Task: estimate the r2SCAN+rVV10 result for B11Cs3H2Si (I4mm).
Answer: V/N 14.2 A^3/atom

Q: What does DFT-r2SCAN give for BNTi2 (Cm)?
A: The V/N is 10.2 A^3/atom.

Task: estimate the r2SCAN+rVV10 result for Sc2Se4Zn (Pnma).
Answer: V/N 23.5 A^3/atom

Task: estimate the r2SCAN+rVV10 result for indium oxide chloride (InOCl) (R3m).
Answer: V/N 17.7 A^3/atom

Task: estimate the DFT-r2SCAN result for CoGa5Ti (P4/mmm).
Answer: V/N 14.9 A^3/atom

Q: What does DFT-HSE06 give for Cu2O11V4 (C2/m)?
A: The V/N is 18.0 A^3/atom.

Task: estimate the r2SCAN+rVV10 result for ordered SiSe0.25S1.75 (Cccm).
Answer: V/N 24.7 A^3/atom

Q: What does DFT-r2SCAN give for CMoRe2 (P3m1)?
A: The V/N is 12.6 A^3/atom.

In experiments on SrZnO2 (Pnma), the volume is 13.90 Å³/atom (diffraction).
Task: estimate the r2SCAN+rVV10 result for strontium zincate (SrZnO2) (Pnma).
Answer: V/N 13.6 A^3/atom

Q: What does DFT-HSE06 give for Ca2FO4Ta (Pnma)?
A: The V/N is 14.8 A^3/atom.

Task: estimate the r2SCAN+rVV10 result for BiCa2I (I41/amd).
Answer: V/N 34.4 A^3/atom

Task: estimate the DFT-r2SCAN result for Hf2Te (C2/m).
Answer: V/N 26.6 A^3/atom

Q: What does DFT-r2SCAN give for ZnSc3GaAl2O10 (P21/c)?
A: The V/N is 10.7 A^3/atom.

Q: What does r2SCAN+rVV10 give for Bi2CoIrSe2 (P212121)?
A: The V/N is 20.4 A^3/atom.

Q: What does DFT-r2SCAN give for H2Si2C2O (P-3m1)?
A: The V/N is 9.9 A^3/atom.

Task: estimate the DFT-r2SCAN result for B6Re5 (P63/mmc).
Answer: V/N 10.1 A^3/atom

Q: What does DFT-HSE06 give for GaGd2O6Sc (P21/c)?
A: The V/N is 11.8 A^3/atom.

Task: estimate the DFT-r2SCAN result for C2Hf2NNb (Immm).
Answer: V/N 11.8 A^3/atom

Task: estimate the DFT-r2SCAN result for As2LaPd5Rb2 (I4/mmm).
Answer: V/N 23.6 A^3/atom

Q: What does r2SCAN+rVV10 give for Au2InLa2 (P4/mbm)?
A: The V/N is 26.3 A^3/atom.

Task: estimate the DFT-r2SCAN result for ordered Ta1.25Nb0.75C (P21/m).
Answer: V/N 13.9 A^3/atom

Q: What does r2SCANh give for As2Cu16Se23Si7 (P1)?
A: The V/N is 20.8 A^3/atom.

Task: estimate the r2SCAN+rVV10 result for CGa2Ta2 (P63/mmc).
Answer: V/N 15.2 A^3/atom

Task: estimate the DFT-r2SCAN result for MnCrHfO7 (P-3).
Answer: V/N 12.5 A^3/atom